Calculated properties

## Ag4 Au3 Cu2 Sn3 in P3m1, #156
SG4 results
calculated bandgap energy: 0.00 eV

## Mo1 Si4 Ta2 Ti1 in Pmm2, #25, uniaxial strain ε = -1% along [010]
LDA results
DOS near EF (about ±0.2 eV): 0.421 states/eV per atom
strain energy per atom: 0.837 meV atom⁻¹
applied uniaxial stress (σ > 0 for tension): -2.179 GPa

## C6Al2Cl10N2S4 in P-1, -2% uniaxial strain along [001]
r²SCAN+D3(BJ) results
remark: doubtful
electron effective mass m*: 2.06 m₀

## Fe3 Pd1 Pt2 in P3m1, #156
SevenNet-l3i5 (machine-learned potential) results
remark: without LO-TO splitting
highest-frequency Γ mode without LO–TO splitting: 286 cm-1

## Cs1 F6 Lu1 Zn1 in P312, #149
r2SCAN results
average volume per atom: 19.7 A^3/atom

## InAl5PSb5 in P3m1, on the lattice of InGa5PSb5
PET-OMat-S (machine-learned potential) results
stiffness matrix element C44: 23.42 GPa
Hill-averaged Poisson ratio: 0.272
polycrystalline longitudinal elastic wave velocity vl: 4.484 km s⁻¹
polycrystalline transverse sound velocity: 2.509 km s⁻¹
Debye temperature derived from elastic moduli: 269.0 K

## Ni1 V1 in Pm-3m, #221
PBEsol+DMFT results
maximum long-time d-shell magnetic moment in the paramagnetic phase: 0.980 μB
largest instantaneous d-shell magnetic moment: 2.158 μB
quasiparticle mass renormalisation: 1.913

## ordered ZnSe0.2Te0.8 in I-4, #82
rSCAN results
ΔHf: -0.61 eV atom⁻¹

## La2 O6 Pb1 Sn1 in R3, #146
r2SCAN results
ΔHf: -2.64 eV atom⁻¹

## Cu2 Ge1 O4 Sr1 in P3_221, #154
HSE06 results
threshold energy for strong absorption (10 per micrometer): 3.512 eV
reflectance R at λ = 589 nm: 14.12 %
RI at 589 nm: 2.204
extinction coefficient at 589 nm: 0.020
RI at 193 nm: 1.944
extinction coefficient at 193 nm: 0.696

## Ca4N2HBr in R-3m
PBEsol results
average volume per atom: 17.7 A^3/atom

## Al8 Co1 Ta2 Ti1 in Pmm2, #25
r2SCAN results
average volume per atom: 15.1 A^3/atom

## C1 Co3 Pu1 in Pm-3m, #221
LDA results
remark: without LO-TO splitting
highest-frequency Γ mode without LO–TO splitting: 520 cm-1

## Hg2 Pb1 S1 Se2 in Cmc2_1, #36
HSE06 results
remark: doubtful: it includes the strain energy of another functional's geometry
ΔHf: -0.30 eV atom⁻¹

## Mo2 Ni1 Pt1 in Pmm2, #25, at a pressure of 6 GPa
r²SCAN+SOC results
DOS near EF (about ±0.2 eV): 0.751 states/eV per atom
average Fermi velocity: 3.447 10⁵ m/s

## CrAs2 in Cmc21
RPA@r²SCAN results
energy difference ΔE with respect to the C2/m phase: 33.13 meV atom⁻¹

## Co3 Ge4 Ir1 in C2/m, #12
r2SCAN results
average volume per atom: 13.8 A^3/atom

## Ag1 F6 Ru1 in R-3, #148, uniaxial strain ε = +1.2% along [0001]
HSE06 results
calculated bandgap energy: 2.43 eV

## pyrite-type PtSb2
rev-vdW-DF2 results
DOS near EF (about ±0.4 eV): 0.210 states/eV per atom

## Cu4 Ge2 S3 Se3 in Pmm2, #25, ordering with Pmm2 symmetry, 56% of pairs unlike
r2SCAN results
DOS near EF (about ±0.4 eV): 0.153 states/eV per atom

## YMnRuGe2 in I-4m2
PBEsol results
length of lattice vector a: 3.993 Å
lattice parameter c: 10.55 Å
ρ_calc: 7.705 g/cm^3
mean distance to the closest neighbouring atom: 2.560 Å

## Fe3 Rh4 Si1 in I4/mmm, #139
r2SCAN results
ρ_calc: 9.649 g/cm^3
mean distance to the closest neighbouring atom: 2.547 Å
length of lattice vector a: 4.082 Å
lattice parameter c: 12.54 Å
mean Rh-site bond distance (CN = 12): 2.679 Å

## Sn1 Te1 in P2_1/m, #11
r²SCAN+rVV10 results
remark: doubtful
average volume per atom: 31.7 A^3/atom
expt.: Sn1 Te1 (Fm-3m): volume = 31.11 Å³/atom (diffraction)

## Bi1 Gd2 N1 in P4/nmm, #129
SevenNet-l3i5 (machine-learned potential) results
ΔHf: -1.25 eV atom⁻¹